formula & space group & case & functional & remark & result & experimental value \\
\hline
triclinic PtMnO₄ & P1 & - & r2SCAN+rVV10 & - & magnetic moment 0.0 μB per atom & - \\
SrAg2O4 & Cmmm & - & HSE & - & theoretical band gap 2.1 eV & - \\
trigonal rubidium hexafluorostannate & P3̄m1 & - & r2SCAN0 & - & volume 17 Å³ per atom & - \\
Ni2Te & P-3m1 & - & r2SCAN+rVV10 & - & depth of a free layer's highest filled level below the vacuum's 4.26 eV; step in the vacuum level across a free layer 0.00 eV; theoretical excess of a free layer's band gap over the crystal's 0.00 eV; net moment of a free layer 0 μB per nm²; exfoliation energy 28.0 meV/Å² & - \\
trigonal arsenic & P3̄m1 & - & r²SCAN & - & volume 27 Å³ per atom & As (R-3m): volume 21.33 Å³/atom (78 K, diffraction) \\
triclinic lanthanum cobalt oxide & P1̄ & - & PBEsol+U, of the electrons alone, at long wavelengths & - & refractive index 3.048; birefringence 0.384 & - \\
tetragonal CaCs₂Cl₄ & I4/mmm & - & HSEsol & - & formation energy -2.4 eV per atom & - \\
monoclinic potassium hexabromostannate & P2₁ & - & r2SCAN+rVV10 & - & theoretical band gap 2.1 eV & - \\
trigonal V₂NaF₆ & P3̄1c & - & r2SCAN+U & - & theoretical band gap 0.3 eV & - \\
triclinic C₈H₆O₄S₂ & P1̄ & - & r2SCAN+D4 & - & volume 11 Å³ per atom & - \\
orthorhombic GeNBr & Pca2₁ & - & r²SCAN & - & magnetic moment 0.0 μB per atom & - \\
rhombohedral Ca₂PI & R3̄m & - & HSE & - & theoretical band gap 2.4 eV & - \\
LiBaF3 & Pm-3m & - & r²SCAN & - & centre of the filled Ba p states -8.58 eV; height of the F p band's lower edge above the Ba p band's upper edge 5.24 eV & - \\
rhombohedral Al₃LuO₆ & R3 & - & r²SCAN & - & shear modulus 114 GPa; Young's modulus 289 GPa & - \\
CsIO3 & R3m & - & r2SCAN+rVV10 & - & volume 20 Å³ per atom & volume 20.37 Å³/atom (296 K, diffraction) \\
orthorhombic rhenium tetrafluoride & Cmce & - & r2SCAN+rVV10 & - & magnetic moment 0.0 μB per atom & - \\
K3Au3As2 & R-3m & - & r²SCAN & - & density 6.44 g/cm³; energy above competing phases -56 meV/atom; cohesive energy 2.89 eV/atom & - \\
triclinic VIBr₂ & P1̄ & - & r2SCAN+U+rVV10 & the magnetic order is undecided & magnetic moment 0.5 μB per atom & - \\
monoclinic HfAg₂Se₃ & C2/m & - & r2SCAN+rVV10 & - & theoretical band gap 0.9 eV & - \\
monoclinic Cu₃Li₂NaO₆ & C2/m & - & HSE & - & theoretical band gap 2.5 eV & - \\
rhombohedral MnCa₃Li₅N₆ & R3 & - & r²SCAN & - & magnetic moment 0.0 μB per atom & - \\
triclinic AgP₄Br & P1̄ & - & r²SCAN & - & volume 23 Å³ per atom & - \\
orthorhombic BeTiB & Pnma & - & GGA-PBE & - & bulk modulus 180 GPa & - \\
orthorhombic Ta₃CN & Pnma & without spin polarization & r2SCAN+rVV10 & - & volume 12 Å³ per atom & - \\
rhombohedral Cr₃Mg₂YS₈ & R3̄m & - & r²SCAN & - & formation energy -1.4 eV per atom & - \\
PbFCl-type zirconium oxysulfide & - & - & r²SCAN & - & density 5.60 g/cm³; energy above competing phases 29 meV/atom; cohesive energy 6.60 eV/atom & ZrOS (phase not stated): density 4.87 g/cm³ \\
orthorhombic Fe₃NaO₅ & Pnnm & - & r2SCAN+U & - & volume 11 Å³ per atom & - \\
tetragonal CdLa₂O₂Se₂ & P4₂/nmc & - & r2SCAN+rVV10 & - & density 6.27 g/cm³; energy above competing phases -21 meV/atom; cohesive energy 5.66 eV/atom & density 6.256 g/cm³ (tetragonal, calculated from lattice parameters) \\
LuCoF6 & P-1 & - & r2SCAN+U & - & formation energy -3.2 eV per atom & - \\
tetragonal Ni₂Mg₄SiO₈ & I4/mmm & - & HSE & - & volume 9 Å³ per atom & - \\
orthorhombic PdNa₂S₂ & Cmc2₁ & - & HSE & - & theoretical least direct gap 2.59 eV & - \\
NaOH & P213 & - & r²SCAN & - & formation energy -1.4 eV per atom & NaOH (rhombic, Cmcm): formation enthalpy -425 kJ/mol (298 K) \\